Computed values

[HSEsol] antifluorite Mg2Ge: low-frequency dielectric constant = 20.3; vs observed: static permittivity 21.7
[HSEsol] Gd4GaSbS9 [No. 41]: formation energy = -1.76 eV atom⁻¹
[PBE+D3] Bi2MnTe4 [No. 166] (remark: D3 may have made this false; without LO-TO splitting): top zone-centre optical mode = 151 1/cm
[r²SCAN0] L12 PtCu3: cell volume per atom = 12.5 Å3/atom
[LDA] ZnTe [F-43m]: bulk modulus B = 55 GPa; vs observed: bulk modulus 51 GPa (cubic ZnS type, mean cation polyhedral modulus, equals crystal's by symmetry)
[G0W0 and the Wannier-Mott model, for the lowest exciton, which may be dark or indirect] 2H-MoSe2 [No. 194], on the r2SCAN+rVV10 structure (remark: estimated for the indirect exciton, with the direct one at 1.72 eV, and with the binding by the Wannier–Mott model): calculated optical band gap = 1.24 eV; vs observed: band gap 1.2 eV (single crystal, optical absorption)
[r²SCANh] osbornite (TiN): shear modulus (isotropic average) = 209 GPa, E (polycrystalline average) = 512 GPa, polycrystalline Poisson's ratio ν = 0.224, elastic stiffness c11 = 639 GPa, elastic stiffness c12 = 144 GPa, elastic stiffness c13 = 144 GPa; vs observed: shear modulus 192 GPa (cubic), Young's modulus 450 GPa (298 K), Poisson's ratio 0.22, C11 631 GPa (cubic), C12 165 GPa (cubic)
[revTPSS] perovskite YTiO3 [Pnma]: magnetic moment = 0.20 μB per atom; vs observed: saturation moment per atom 0.168 μB (orthorhombic GdFeO3-type perovskite, single crystal, 5 K, SQUID magnetometry)